First-principles data

Calculations on a two-dimensional (2D) nanosheet of GeSc2Te4 with GGA-PBEsol (remark: without LO-TO splitting) yield a highest Γ-point phonon frequency of 248 cm^-1.

In the lab, BP (zinc blende, F-43m) shows a highest zone-centre phonon of 794 cm⁻¹ (300 K, Raman scattering). With LDA, we obtain for wurtzite boron phosphide (P6_3mc, no. 186) (remark: without LO-TO splitting) a highest Γ-point phonon frequency of 814 cm^-1.

Measurements on InAs (P63mc) find a highest zone-centre phonon of 217.2 cm⁻¹ (nanostructure, 78 K, Raman scattering). Calculations on WZ indium arsenide with GFN1-xTB (tight binding) (remark: without LO-TO splitting) yield a highest Γ-point phonon frequency of 232 cm^-1.

With SevenNet-0 (machine-learned potential), we obtain for WVO4 (Cmmm, no. 65) (remark: doubtful: it relaxed to a cell whose proportions differ from the given one's by over 8%; without LO-TO splitting) a highest Γ-point phonon frequency of 792 cm^-1.

With MACE-MPA-0 (machine-learned potential), we obtain for YGa3N4 (Cmmm, no. 65) (remark: without LO-TO splitting) a highest Γ-point phonon frequency of 633 cm^-1.

With GGA-PBE, we obtain for Ba2ZrHfO6 (P4/mmm) (remark: without LO-TO splitting) a highest Γ-point phonon frequency of 750 cm^-1.

Calculations on HfGeO4 (hafnium germanate) (I4_1/a, no. 88) with GGA-PBEsol (remark: without LO-TO splitting) yield a highest Γ-point phonon frequency of 773 cm^-1.

With SevenNet-0 (machine-learned potential), we obtain for Hf2MoCN2 (P-3m1) (remark: without LO-TO splitting) a highest Γ-point phonon frequency of 536 cm^-1.

Calculations on ordered W0.5Mo0.5O3 (P2_1, no. 4) with SevenNet-0 (machine-learned potential) (remark: without LO-TO splitting) yield a highest Γ-point phonon frequency of 963 cm^-1.

With GGA-PBE, we obtain for ordered Mg0.2Cd0.4Zn0.4S (R3m, no. 160) (at p = 4 GPa) (remark: without LO-TO splitting) a highest Γ-point phonon frequency of 402 cm^-1.

Calculations on ordered CdTe0.75Se0.25 (P-43m, no. 215) (+3% (111) biaxial strain, out-of-plane dimension fixed) with PET-OMAD-S (machine-learned potential) (remark: without LO-TO splitting) yield a highest Γ-point phonon frequency of 148 cm^-1.

Calculations on CsNa2CuSe2 (P4mm, no. 99) with GGA-PBEsol (remark: without LO-TO splitting) yield a highest Γ-point phonon frequency of 266 cm^-1.

Calculations on Au7In3Sn2Bi3 (P3m1, no. 156) with PET-MAD-S 1.6 (machine-learned potential) (remark: without LO-TO splitting) yield a highest Γ-point phonon frequency of 141 cm^-1.

When CdTe (F-43m) is measured, the highest zone-centre phonon is 141 cm⁻¹ (Raman scattering). With PET-MAD-S 1.6 (machine-learned potential), we obtain for cinnabar cadmium telluride (remark: without LO-TO splitting) a highest Γ-point phonon frequency of 159 cm^-1.

In the lab, CuGaS2 (chalcopyrite, I-42d) shows a highest zone-centre phonon of 372 cm⁻¹ (Raman spectroscopy). With SevenNet-l3i5 (machine-learned potential), we obtain for CuGaS2 (copper gallium sulfide) (R-3m, no. 166) (remark: without LO-TO splitting) a highest Γ-point phonon frequency of 220 cm^-1.

With vdW-DF2, we obtain for CuPt-ordered GaP0.5As0.5 (R3m, no. 160) (remark: without LO-TO splitting) a highest Γ-point phonon frequency of 312 cm^-1.